Formula  Symmetry  Case  Theory  Remark  Result  experiment
NaCl-type GaTe  -  -  DFT (PBE)  -  cell volume per atom 25.7 Å³/atom  GaTe (C2/m): volume = 29.94 Å³/atom (diffraction)
hexagonal Na2MgSn  P63/mmc  +2% axial strain in the [0001] direction  DFT (PBEsol)  -  cell volume per atom 27.6 Å³/atom  unstrained Na2MgSn (P63/mmc): volume = 27.85 Å³/atom (293 K, diffraction)
rhombohedral MgFeO3  R-3  -  DFT (PBE)  -  enthalpy of formation -1.81 eV atom⁻¹  -
trigonal ScInGa2O6  P3m1  ε_biax = +0.5% in the (0001) plane  PET-OMat-S+D3(BJ) (machine-learned potential)  -  strain energy 0.648 meV atom⁻¹; mean in-plane normal stress in the tension-positive convention 1.754 GPa  -
rhombohedral YSc2In2N5  R3m  -  HSEsol  -  calculated direct band gap 2.844 eV  -
wurtzite InSb  -  -  PBE+D3(BJ)  -  bulk modulus K 42 GPa  InSb (zincblende, F-43m): bulk modulus = 47 GPa
rhombohedral CoV2RuO6  R3  ε_biax = +2% in the (0001) plane  DFT (r2SCAN)  doubtful: the run may have ended in a false, metastable or unconverged electronic or spin state  c lattice constant 13.46 angstrom; crystal density 6.049 g/cm^3; avg. NN distance rNN 1.950 angstrom; minimum distance from Co to its nearest neighbors 1.940 angstrom; maximum distance from Co to its first-shell neighbors 1.988 angstrom; strain perpendicular to the (0001) plane -5.009 %  -
trigonal MgZn2PAs  P3m1  -  PET-MAD-S 1.6 (machine-learned potential)  -  Hill-averaged shear modulus GH 31.85 GPa; E_Hill 83.27 GPa; second-order elastic constant C11 136.5 GPa; second-order elastic constant C12 54.64 GPa; second-order elastic constant C13 35.45 GPa; second-order elastic constant C33 126.4 GPa  -
tetragonal Sr2MgWO6  -  ε = +1.6% along [001], all other strain components zero  DFT (PBE)  -  calculated direct band gap 3.122 eV  unstrained Sr2MgWO6 (I4/m): optical gap = 3.6 eV (at room temperature, from the onset of optical absorption)
monoclinic AlIn3O6  Cm  -  DFT (PBE)  -  electron effective mass m* 0.20 m₀  -
hexagonal SrO  P63/mmc  input structure in space group P63/mmc  DFT (PBEsol)  -  length of lattice vector a 3.522 angstrom; c lattice constant 6.157 angstrom; crystal density 5.204 g/cm^3; avg. NN distance rNN 2.550 angstrom; d_min(Sr–any atom) 2.550 angstrom  SrO (rock salt, Fm-3m): density = 5.009 g/cm³ (298 K, X-ray density)
monoclinic Pb4S3Se  Pm  -  DFT (PBEsol)  -  cell volume per atom 26.5 Å³/atom  -
trigonal HfSiGe2  P3m1  -  PET-MAD-S 1.6 (machine-learned potential)  without LO-TO splitting  top zone-centre optical mode 380 cm^-1  -
tetragonal Ba3HfSn2O9  P4/mmm  -  MACE-MPA-0 (machine-learned potential)  -  enthalpy of formation -2.73 eV atom⁻¹  -
hexagonal Zr5Sn3  P63/mcm  -  BLYP  -  enthalpy of formation -0.38 eV atom⁻¹  formation enthalpy = -569.6 kJ/mol (direct synthesis calorimetry)
orthorhombic Y2ZrO5  Cmcm  -  MACE-MPA-0 (machine-learned potential)  -  bulk modulus K 138 GPa  -
Mg3CuCl8  -  isolated sheet, biaxial strain ε∥ = +0.8%  DFT (PBE)  -  electron work function 6.88 eV  -
cubic perovskite SrRuO3  -  -  revTPSS  -  magnetic moment 0.00 μB/atom  SrRuO3 (Pnma): saturation moment per atom = 0.32 μB
Hf3TiN4  P21/m  +1.2% biaxial strain in the (100) plane  DFT (PBEsol)  -  maximum distance from Ti to its first-shell neighbors 2.282 angstrom; strain perpendicular to the (100) plane -0.820 %  -
schuetteite (Hg3SO6)  P3121  ε_biax = +1.2% in the (0001) plane  r²SCAN+D3(BJ)  -  calculated bandgap energy 0.84 eV  -
monoclinic Ti2IrPdSi4  Pm  +0.75% axial strain in the [010] direction  DFT (r2SCAN)  -  density of electronic states g(E) within roughly 0.2 eV on either side of the Fermi level 0.478 states/eV per atom; strain energy 0.255 meV atom⁻¹; σ (uniaxial, tension positive) 0.857 GPa  -
CuSe2O5  C2/c  +0.75% biaxial strain in the (010) plane  SevenNet-0+D3(BJ) (machine-learned potential)  not the ground state  strain energy 0.154 meV atom⁻¹; mean in-plane normal stress in the tension-positive convention 0.240 GPa  -
2H-MoTe2  -  ε_biax = -0.75% in the (0001) plane  rev-vdW-DF2  -  electron effective mass m* 0.47 m₀  -
orthorhombic MgCo2O4  Pmmn  ε_biax = -1.2% in the (100) plane  DFT (r2SCAN)  -  length of lattice vector a 5.584 angstrom; b-axis lattice constant 9.811 angstrom; c lattice constant 4.755 angstrom; crystal density 5.257 g/cm^3; avg. NN distance rNN 1.903 angstrom; minimum distance from Mg to its nearest neighbors 2.015 angstrom  -